Simulation summary

compound	space group	case	method	result	experiment
wurtzite GaN	P63mc	-	PET-OMAD-S (machine-learned potential)	Hill-averaged shear modulus GH 102.4 GPa; modulus of elasticity (Hill average) 258.8 GPa; C11 333.5 GPa; C12 130.2 GPa; C13 86.33 GPa; C33 366.8 GPa	shear modulus 118 GPa, Young's modulus 295 GPa (nanoindentation), C11 390 GPa (wurtzite), C12 145 GPa (298 K), C13 106 GPa (wurtzite), C33 398 GPa (wurtzite, single crystal, bulk)
NiCu2Al	F-43m	-	PET-OMat-S (machine-learned potential)	Hill-averaged shear modulus GH 33.87 GPa; modulus of elasticity (Hill average) 94.50 GPa; C11 151.9 GPa; C12 149.4 GPa; C44 106.8 GPa; νH 0.395	-
ordered ZnSe0.5Te0.5	P-4m2	-	GGA-PBEsol	Hill-averaged shear modulus GH 25.69 GPa; modulus of elasticity (Hill average) 66.96 GPa; C11 98.25 GPa; C12 27.36 GPa; C13 45.72 GPa	-
BeO	P42/mnm	-	GGA-PBEsol	Hill-averaged shear modulus GH 128.4 GPa; modulus of elasticity (Hill average) 318.6 GPa; ΔE relative to the WZ phase 19.12 meV per atom; νH 0.240; polycrystalline longitudinal sound velocity 11.38 km/s	BeO (P63mc): shear modulus 168 GPa (isotropic average of measured elastic constants), Young's modulus 380 GPa (reference value at or below room temperature), Poisson's ratio 0.26 (ceramic), longitudinal speed of sound 11.54 km/s (ceramic, 5.6% voids)
BaCl2	Fm-3m	on the lattice of SrCl2	PBE+D3(BJ)	Hill-averaged shear modulus GH 14.02 GPa; modulus of elasticity (Hill average) 38.90 GPa; C11 83.09 GPa; C12 45.00 GPa; C44 11.40 GPa	-
HfZrCN	P3m1	-	SevenNet-l3i5 (machine-learned potential)	Hill-averaged shear modulus GH 120.3 GPa; modulus of elasticity (Hill average) 308.7 GPa; C11 410.6 GPa; C12 154.7 GPa; C13 134.9 GPa; C33 465.6 GPa	-
potarite (PdHg)	-	-	SevenNet-0 (machine-learned potential)	Hill-averaged shear modulus GH 19.15 GPa; modulus of elasticity (Hill average) 54.31 GPa; C11 127.2 GPa; C12 95.08 GPa; C13 105.0 GPa; C33 131.9 GPa	-
Ga2AlNAs2	I-4m2	-	PET-OMat-S (machine-learned potential)	Hill-averaged shear modulus GH 46.26 GPa; modulus of elasticity (Hill average) 116.8 GPa; C11 158.4 GPa; C12 32.37 GPa; C13 58.56 GPa; C33 120.7 GPa	-
rock-salt rubidium chloride	Fm-3m	-	GGA-PBE	Hill-averaged shear modulus GH 7.68 GPa; modulus of elasticity (Hill average) 19.53 GPa; C11 31.88 GPa; C12 5.43 GPa; C44 5.25 GPa	shear modulus 7.63 GPa, Young's modulus 19.73 GPa (NaCl structure, polycrystal, 298 K, Voigt-Reuss-Hill average of single-crystal constants, from single-crystal elastic constants), C11 36.1 GPa (single crystal, 300 K), C12 6.2 GPa (single crystal, 300 K), C44 4.7 GPa (rock salt, single crystal)
alpha-magnesium hydride	-	uniaxial strain ∥ [110]: +0.5%	GGA-PBEsol	Hill-averaged shear modulus GH 32.65 GPa; modulus of elasticity (Hill average) 80.70 GPa; strain energy 0.052 meV per atom; νH 0.236; polycrystalline longitudinal sound velocity 8.077 km/s	-
NbZr2TiN4	P4/mmm	-	PET-OMat-S (machine-learned potential)	Hill-averaged shear modulus GH 126.8 GPa; modulus of elasticity (Hill average) 326.4 GPa; C11 513.8 GPa; C12 129.8 GPa; C13 125.1 GPa; C33 515.0 GPa	-
cadmoselite (cadmium selenide)	-	-	GGA-PBEsol	Hill-averaged shear modulus GH 14.81 GPa; modulus of elasticity (Hill average) 40.58 GPa; C11 72.93 GPa; C12 44.50 GPa; C13 37.99 GPa	shear modulus 15.3 GPa, Young's modulus 50 GPa, C11 74.9 GPa (single crystal, 300 K), C12 45.16 GPa (hexagonal, single crystal, 298 K), C13 39.26 GPa (single crystal, 298 K)
W3Re2	R-3m	-	SevenNet-l3i5 (machine-learned potential)	Hill-averaged shear modulus GH 89.40 GPa; modulus of elasticity (Hill average) 246.5 GPa; C11 527.7 GPa; C12 273.7 GPa; C13 222.6 GPa; C33 558.0 GPa	-
ordered Sc0.25Al0.75N	Pm-3m	-	PET-OMAD-S (machine-learned potential)	Hill-averaged shear modulus GH 196.5 GPa; modulus of elasticity (Hill average) 466.6 GPa; highest Γ-point phonon frequency of the simulation cell 715.0 cm⁻¹; formation energy referenced to the Fm-3m phases of ScN and AlN 158.0 meV per atom; νH 0.187; polycrystalline longitudinal sound velocity 11.14 km/s	-
Zr4CN3	Pm-3m	-	PET-OMAD-S (machine-learned potential)	Hill-averaged shear modulus GH 141.3 GPa; modulus of elasticity (Hill average) 352.3 GPa; highest Γ-point phonon frequency of the simulation cell 550.6 cm⁻¹; formation energy referenced to the Fm-3m phases of ZrC and ZrN -35.24 meV per atom; νH 0.246; polycrystalline longitudinal sound velocity 7.616 km/s	-
NbTa2C3	P-3m1	-	PET-OMat-S (machine-learned potential)	Hill-averaged shear modulus GH 174.0 GPa; modulus of elasticity (Hill average) 438.4 GPa; C11 523.7 GPa; C12 176.5 GPa; C13 213.1 GPa; C33 486.7 GPa	-
LaAgSb2	P4/nmm	at p = 2 GPa	GGA-PBEsol	Hill-averaged shear modulus GH 38.64 GPa; modulus of elasticity (Hill average) 99.75 GPa; C11 132.5 GPa; C12 65.62 GPa; C13 61.59 GPa; C33 89.33 GPa	-
epsilon-hafnium dihydride	I4/mmm	-	PET-OMAD-S (machine-learned potential)	Hill-averaged shear modulus GH 30.73 GPa; modulus of elasticity (Hill average) 86.47 GPa; C11 216.2 GPa; C12 135.6 GPa; C13 133.5 GPa; C33 169.9 GPa	-
rock-salt lead telluride	Fm-3m	-	PET-OMAD-S (machine-learned potential)	Hill-averaged shear modulus GH 19.82 GPa; modulus of elasticity (Hill average) 50.95 GPa; C11 114.9 GPa; C12 1.93 GPa; C44 8.03 GPa; νH 0.285	shear modulus 21.1 GPa (300 K, ultrasonic pulse-echo), Young's modulus 54.1 GPa (300 K, from measured sound speeds, ultrasonic pulse-echo), C11 105.3 GPa (altaite, 298 K), C12 7.64 GPa (altaite, 298 K), C44 13.4 GPa (300 K), Poisson's ratio 0.256 (isotropic average of measured elastic constants)
indium disilicate	C2/m	-	GGA-PBEsol	Hill-averaged shear modulus GH 63.28 GPa; modulus of elasticity (Hill average) 167.9 GPa; νH 0.327; polycrystalline longitudinal sound velocity 7.027 km/s; S-wave velocity of the polycrystalline material 3.564 km/s	-
L11 NiCu	-	-	PET-OMAD-S (machine-learned potential)	Hill-averaged shear modulus GH 75.84 GPa; modulus of elasticity (Hill average) 200.8 GPa; C11 327.4 GPa; C12 136.8 GPa; C13 111.4 GPa; C33 334.0 GPa	Cu0.5Ni0.5 (alloy, Fm-3m): Young's modulus 200 GPa (film, homogeneous annealed foil, (111) texture, in-plane, microtensile test)
AlBN2	Cm	(001)-plane biaxial strain: -1%	rev-vdW-DF2	Hill-averaged shear modulus GH 94.33 GPa; modulus of elasticity (Hill average) 248.9 GPa; strain energy 3.070 meV per atom; ⟨σ∥⟩ (tension positive) -5.374 GPa; νH 0.319	-
α-aluminum fluoride	-	-	PET-OMAD-S (machine-learned potential)	Hill-averaged shear modulus GH 57.78 GPa; modulus of elasticity (Hill average) 114.0 GPa; C11 103.4 GPa; C12 -41.37 GPa; C13 26.28 GPa; C33 159.5 GPa	-
ordered SrTe0.75S0.25	Pm-3m	-	PET-OMAD-S (machine-learned potential)	Hill-averaged shear modulus GH 23.64 GPa; modulus of elasticity (Hill average) 59.71 GPa; highest Γ-point phonon frequency of the simulation cell 149.4 cm⁻¹; formation energy referenced to the Fm-3m phases of SrS and SrTe 66.00 meV per atom; νH 0.263; polycrystalline longitudinal sound velocity 3.958 km/s	-